We ran MACE-MPA-0 (machine-learned potential) on Au6Pt5 (Immm) (remark: doubtful: it relaxed to a cell whose proportions differ from the given one's by over 8%) and found that its ΔHf is 0.13 eV atom⁻¹.

We ran r²SCAN on FePt₉V₂ (P4/mmm, #123) and found that its vt (polycrystal) is 2.439 km s⁻¹ and its Debye temperature from elastic constants is 331.4 K.

We ran r²SCAN on Fe₂O₅Sr₂ (Pbcm, #57) and found that its DOS within ~0.4 eV of EF is 0.173 states/eV per atom, its spin polarisation in the vicinity of the Fermi level is -62.87 % and its max. atomic spin moment ms is 3.806 μB. As measured, Fe2O5Sr2 (Pnma) has an ordered moment of 4.5 μB (for Fe, 77 K).

When Al₇Cu₄NiRh₂ (C2/m, #12) is calculated with HISS, the computed VBM–CBM gap is 0.00 eV.

We ran GGA-PBEsol on Co₂Cu₄Ni₅ (Cm, #8) and found that its mean atomic volume is 10.7 A^3/atom.

When C₅Si₂Ta₂W (R3m, #160) is calculated with HSE (remark: doubtful: it includes the strain energy of another functional's geometry), the ΔHf is 0.17 eV atom⁻¹.

When AsB₂In₂P₅ (I4̄m2, #119) is calculated with PET-OMat-S (machine-learned potential) (remark: doubtful: it relaxed to a cell whose proportions differ from the given one's by over 8%), the lowest zone-center optical phonon frequency (negative if imaginary) is -29.41 1/cm.

When Mo₅W₂ (I4/mmm, #139) is calculated with EAM (force field), the arithmetic mean of the Voigt and Reuss shear moduli is 131.5 GPa, the VRH Young's modulus is 343.2 GPa, the single-crystal elastic constant C11 is 484.2 GPa, the single-crystal elastic constant C12 is 197.2 GPa, the single-crystal elastic constant C13 is 197.9 GPa and the single-crystal elastic constant C33 is 485.7 GPa.

We ran MACE-MPA-0 (machine-learned potential) on CoMgO₂ (P4/mmm, #123) (remark: not the ground state) and found that its Debye temperature from elastic constants is 613.1 K.

We ran LAK on BGa₂InSb₄ (P4̄m2, #115) (remark: doubtful: it includes the strain energy of another functional's geometry) and found that its ΔHf is 0.03 eV atom⁻¹.

We ran LDA (VWN) on Al₂CuNiRu₂ (P4mm, #99) and found that its DOS within ~0.4 eV of EF is 0.855 states/eV per atom.

We ran rev-vdW-DF2 on 3R-molybdenum disulfide (R3m, #160) ([112̄0]–[0001] shear strain: +2.25%) and found that its hole conductivity effective mass (directional harmonic mean) is 0.752 m0, its strain-induced change in total energy is 0.508 meV atom⁻¹ and its σ_shear is 0.404 GPa. Measurements on unstrained MoS2 (2H, P63/mmc) find a hole mass of 0.8 m_e (in the basal plane, 20 K, ARPES).

We ran PBEsol+DMFT on CoPdPt (Imm2, #44) and found that its computed VBM–CBM gap is 0.00 eV.

When Bi₃La₆PS₂ (C2/m, #12) is calculated with r²SCAN, the DOS within ~0.4 eV of EF is 0.386 states/eV per atom.

When As₃Cd₂CsMg₂ (P4̄m2, #115) is calculated with PET-MAD-S 1.6+D3(BJ) (machine-learned potential) (remark: without LO-TO splitting), the highest phonon wavenumber at q = 0 (without LO–TO splitting) is 271 1/cm.

We ran GGA-PBEsol on CsNa2Bi (R3m) and found that its ΔHf is -0.36 eV atom⁻¹.